Calculations on Ga2In2BAs5 (No. 119) (uniaxial strain ∥ [110]: +1.5%) with GFN1-xTB (tight binding) yield a V/N of 22.5 Å³/atom.

With PET-OMat-S (machine-learned potential), we obtain for Sn2AgZnSr (No. 119) a V/N of 25.8 Å³/atom.

Calculations on SnSiO4 (No. 65) (uniaxial strain ∥ [001]: +1%) with r2SCAN yield a V/N of 9.9 Å³/atom.

Calculations on GaInN2 (No. 166) (+1.6% (10-10) biaxial strain) with LAK yield a V/N of 11.5 Å³/atom.

With PBEsol, we obtain for AlNiSb (No. 216) a V/N of 17.2 Å³/atom.

With r2SCAN+rVV10, we obtain for GaPd2AlSr (No. 119) a V/N of 20.0 Å³/atom.

Calculations on Ga2MgSe3Te (No. 1) (uniaxial strain ∥ [010]: -0.75%) with vdW-DF2 yield a V/N of 30.1 Å³/atom.

With LDA, we obtain for In6P3As2Sb (No. 156) a V/N of 26.8 Å³/atom.

Calculations on ZnHgCdMgTe4 (No. 6) with HSE06 yield a V/N of 33.3 Å³/atom.

With r2SCAN, we obtain for RhNaRb2I4Br2 (No. 12) a V/N of 38.5 Å³/atom.

Calculations on barium zinc oxide (No. 63) with PBEsol+D3(BJ) yield a V/N of 15.0 Å³/atom. In experiments on BaZnO2 (P3121), the volume is 16.84 Å³/atom (diffraction).

With PBEsol, we obtain for InKS2 (No. 156) a V/N of 25.8 Å³/atom. As measured, InKS2 (C2/c) has a volume of 27.91 Å³/atom (diffraction).

With r2SCAN, we obtain for CdMg2Te2Se (No. 36) a V/N of 31.8 Å³/atom.

With optB88-vdW, we obtain for Pt3SiGe4 (No. 160) a V/N of 20.6 Å³/atom.

With sX-LDA, we obtain for BiAsSe3 (R3m) a V/N of 24.6 Å³/atom.

With PBEsol, we obtain for Sc2CuGa3 (Pmm2) a V/N of 16.6 Å³/atom.

With r2SCAN, we obtain for SnCs2Cl2I2 (No. 139) (+0.8% (100) biaxial strain) a V/N of 43.6 Å³/atom.

With HSE06, we obtain for Mg3BN3 (P63/mmc) (+0.5% biaxial strain in the (11-20) plane) a V/N of 12.4 Å³/atom. When unstrained Mg3BN3 (P63/mmc) is measured, the volume is 12.46 Å³/atom (diffraction).

Calculations on TiSiC2 (No. 156) (uniaxial strain ∥ [0001]: -3%) with HSE06 yield a V/N of 11.4 Å³/atom.

With MS1, we obtain for ZrRb2Cl2I4 (No. 12) a V/N of 40.9 Å³/atom.

Calculations on ZnPt2Ba2 (No. 71) with PBEsol yield a V/N of 24.8 Å³/atom.

With PET-OMAD-S (machine-learned potential), we obtain for CrTa4 (No. 166) a V/N of 16.4 Å³/atom.

With BLYP, we obtain for Co2SiGe2 (P-3m1) a V/N of 14.4 Å³/atom.

With r2SCAN, we obtain for SnGa2Au2 (No. 164) a V/N of 20.9 Å³/atom.